Cs2Pd2PtS4 [Fmmm] was studied in SCAN (remark: doubtful), where its harmonic mean of the directional hole effective masses equals 3.587 mₑ.

Within revPBE, TiSiC2 [#186] is found to have a harmonic mean of the directional hole effective masses of 0.683 mₑ.

Within DFT (PBEsol), ZnSiO3 [Ibam] (+0.5% uniaxial strain along [010]) is found to have a harmonic mean of the directional hole effective masses of 1.587 mₑ, a strain energy Es of 0.027 meV/atom and a uniaxial tensile stress (negative in compression) of 0.195 GPa.

rock salt rubidium iodide (pressure: 3 GPa) was studied in rSCAN, where its harmonic mean of the directional hole effective masses equals 0.909 mₑ.

InGaAlN3 [#156] was studied in PBEsol+D3(BJ) (remark: doubtful), where its harmonic mean of the directional hole effective masses equals 0.382 mₑ.

LaHfNO2 [#51] (pressure: 12 GPa) was studied in r2SCAN meta-GGA, where its harmonic mean of the directional hole effective masses equals 0.615 mₑ.

Y2GeSiO7 [Cm] (-1.5% uniaxial strain along [001]) was studied in DFT (PBE) (remark: doubtful), where its harmonic mean of the directional hole effective masses equals 2.885 mₑ.

ordered W0.5Mo0.5O2 [#187] ((0001) biaxial strain, ε = -1%) was studied in DFT (PBEsol), where its harmonic mean of the directional hole effective masses equals 0.495 mₑ.

Within DFT (PBEsol), ordered In1.5Ga0.5O3 [#146] ((10-10) biaxial strain, ε = -1.6%) (remark: doubtful) is found to have a harmonic mean of the directional hole effective masses of 2.634 mₑ.

Sb4GaVO10 [#8] (-2.4% (001) biaxial strain, out-of-plane dimension fixed) was studied in DFT (PBE) (remark: doubtful), where its harmonic mean of the directional hole effective masses equals 2.815 mₑ.

Within r2SCAN meta-GGA, Cs2SnBr3I3 [#160] is found to have a harmonic mean of the directional hole effective masses of 0.862 mₑ.

Within LAK, spinel cadmium indate (remark: doubtful) is found to have a harmonic mean of the directional hole effective masses of 7.884 mₑ.

Within DFT (PBE), MgSnZnO3 [#156] is found to have a harmonic mean of the directional hole effective masses of 7.944 mₑ.

Within r2SCAN meta-GGA, ordered Ga0.5Al0.5As [#8] ((001) biaxial strain, ε = +2%) is found to have a harmonic mean of the directional hole effective masses of 0.219 mₑ, a strain energy Es of 7.651 meV/atom and a mean in-plane stress (negative in compression) of 2.676 GPa.

Within r²SCAN+rVV10, ordered W0.5Mo0.5O3 [#11] is found to have a harmonic mean of the directional hole effective masses of 1.689 mₑ.

Within r2SCAN meta-GGA, HfPtS2Se2 [#10] is found to have a harmonic mean of the directional hole effective masses of 0.516 mₑ.

Within vdW-DF, layered Li2MnO3 [C2/m] (+1.5% biaxial strain in the (001) plane) is found to have a harmonic mean of the directional hole effective masses of 3.001 mₑ and a largest local magnetic moment (spin contribution) of 2.614 Bohr magnetons. As measured, unstrained Li2MnO3 (C2/m) has an ordered moment of 2.296 μB (single crystal, for Mn, 10 K, single-crystal neutron diffraction).

K3InCl6 [#225] (pressure: 1.5 GPa) was studied in DFT-LDA (remark: doubtful), where its harmonic mean of the directional hole effective masses equals 1.670 mₑ.

GaAl2As3 [#156] (uniaxial ε_[1-100] = +1.6%, ε⊥ = 0) was studied in MS2, where its harmonic mean of the directional hole effective masses equals 0.219 mₑ, its strain energy Es equals 2.588 meV/atom and its uniaxial tensile stress (negative in compression) equals 2.236 GPa.

Within DFT (PBE), Al8As7Bi [#25] (remark: doubtful) is found to have a harmonic mean of the directional hole effective masses of 0.221 mₑ.

Within DFT (PBE), LaYAl2O6 [#121] (remark: doubtful) is found to have a harmonic mean of the directional hole effective masses of 1.094 mₑ.

Within mBJ, ordered Cd0.2Zn0.8S [#156] is found to have a harmonic mean of the directional hole effective masses of 0.884 mₑ.

Ca5ZnO6 [#164] was studied in DFT-LDA, where its harmonic mean of the directional hole effective masses equals 0.885 mₑ.

K2SbNbO6 [#6] was studied in DFT (PBEsol) (remark: doubtful: it relaxed to a cell whose proportions differ from the given one's by over 8%), where its harmonic mean of the directional hole effective masses equals 1.210 mₑ, its Hill shear modulus equals 101.0 GPa, its VRH Young's modulus equals 248.3 GPa, its VRH Poisson's ratio equals 0.229 and its speed of sound (longitudinal, polycrystalline) equals 7.507 km s⁻¹.

Within DFT (PBEsol), CdAl2Se2Te2 [#1] is found to have a harmonic mean of the directional hole effective masses of 0.283 mₑ and an E_rel (reference: C2 ordering, 67% unlike pairs) of 37.85 meV/atom.

Sb2WO6 [#41] was studied in r2SCAN meta-GGA, where its harmonic mean of the directional hole effective masses equals 1.927 mₑ.

In4P3As [Cm] (+0.5% biaxial strain in the (001) plane) was studied in r2SCAN meta-GGA, where its harmonic mean of the directional hole effective masses equals 0.165 mₑ, its strain energy Es equals 0.442 meV/atom and its mean in-plane stress (negative in compression) equals 0.555 GPa.

Pb2ZrSnO6 [#38] ((100) biaxial strain, ε = -1.5%) was studied in DFT (PBE), where its harmonic mean of the directional hole effective masses equals 0.558 mₑ.

Within rVV10, ordered W0.25Mo0.75Te2 [#187] (+2% axial strain in the [1-100] direction) is found to have a harmonic mean of the directional hole effective masses of 1.465 mₑ, a strain energy Es of 3.350 meV/atom and a uniaxial tensile stress (negative in compression) of 1.990 GPa.

Within DFT (PBE), Sn8S2Se5Te [Pm] is found to have a harmonic mean of the directional hole effective masses of 0.323 mₑ.

ordered W0.75Mo0.25S2 [#25] ((010) biaxial strain, ε = -1.5%) was studied in GFN1-xTB (tight binding), where its harmonic mean of the directional hole effective masses equals 0.801 mₑ, its strain energy Es equals 5.570 meV/atom and its mean in-plane stress (negative in compression) equals -3.570 GPa.

Within DFT (PBE), Mg2ScNbO6 [#25] (remark: doubtful) is found to have a harmonic mean of the directional hole effective masses of 2.323 mₑ.